Calculations on Ti4NbN5 (C2/m) (-2% uniaxial strain along [100]) with r2SCAN yield an electronic DOS in a window of about ±0.2 eV centered on the Fermi energy of 0.418 states/eV per atom.
With PBEsol, we obtain for Pd4GeTi (No. 187) (on the lattice of Pd4GeSn) a mean nearest-neighbour (NN) spacing of 2.597 Å and an average of the 11 shortest interatomic distances from the Ti site of 2.770 Å.
Calculations on L10 NiPt (P4/mmm) with PBEsol (remark: doubtful: it includes the strain energy of another functional's geometry) yield a ΔH_f of -0.07 eV/atom. Measurements on Pt0.5Ni0.5 (alloy, Fm-3m) find a formation enthalpy of -9.264 kJ/mol (298 K, solid solution, from solid Pt and Ni).
Calculations on YAl3N4 (No. 221) with PBEsol yield an average volume per atom of 10.3 Å³ per atom.
Calculations on Sn2CO2 (No. 119) with PBE+D3(BJ) yield a lowest ω_opt(Γ) (< 0 if imaginary) of 89.19 cm^-1.
Calculations on KLaRu2O6 (No. 123) with r2SCAN yield an electronic DOS in a window of about ±0.2 eV centered on the Fermi energy of 0.302 states/eV per atom and a spin polarization near E_F of -45.88 %.
With GLLB-SC, we obtain for Ga2AlN3 (No. 156) (at 3 GPa) a calculated lowest direct band-gap energy E_dir of 3.998 eV. In the lab, Ga2AlN3 (alloy, P63mc) shows a band gap of 4.09 eV (film, photoluminescence peak).
With PBE+U, we obtain for Tl2MnCrF7 (No. 74) a lattice parameter along the a axis of 7.914 Å, a length of lattice vector b of 11.00 Å and a unit-cell edge length c of 8.461 Å.
With RPBE+D4, we obtain for GaP (F-43m) (on the lattice of GaAs) (remark: without LO-TO splitting) a top zone-centre optical mode of 319 cm^-1. In the lab, unstrained GaP (zinc blende, F-43m) shows a highest zone-centre phonon of 367 cm⁻¹ (Raman spectroscopy).
Calculations on Mg3CdZn2O6 (No. 156) with MACE-MPA-0 (machine-learned potential) yield a lowest ω_opt(Γ) (< 0 if imaginary) of 45.40 cm^-1.
With PET-OMat-S (machine-learned potential), we obtain for LaPd2Si (No. 166) a polycrystalline shear modulus in the Voigt-Reuss-Hill approximation of 20.08 GPa, a Young's modulus E in the Hill approximation of 56.20 GPa, a single-crystal elastic constant C11 of 145.4 GPa, a single-crystal elastic constant C12 of 86.31 GPa, a single-crystal elastic constant C13 of 69.93 GPa and a single-crystal elastic constant C33 of 111.5 GPa.
Calculations on Cu3Au-type MnNi3 (+2% uniaxial strain along [111]) with PBE yield a magnetic moment per atom of 1.21 μB/atom. Experimentally, unstrained MnNi3 (Cu3Au type, Pm-3m) has a saturation moment per atom of 1.1 μB (0 K, ordered).
Calculations on Bi2MnFeO6 (No. 146) with LDA yield a magnetic moment per atom of 0.70 μB/atom.
Calculations on InS (No. 12) with r2SCAN+D3(BJ) yield an energy difference ΔE with respect to the P-6m2 phase of 1.06 meV atom⁻¹.
With PBE+D3(BJ), we obtain for W2Mo2Se7Te (No. 6) an average volume per atom of 20.4 Å³ per atom.
With PBEsol, we obtain for HfZr6TiN8 (P2/m) (+1.5% uniaxial strain along [010]) an average volume per atom of 11.5 Å³ per atom.